Na3TeF (Pm-3m): calculated and measured properties

Lattice constant a: calculated: DFT (PBEsol) 4.674 Å; DFT (r2SCAN) 4.66 Å; hybrid DFT (HSE06) 4.686 Å | lab: 4.703 Å (powder, X-ray diffraction)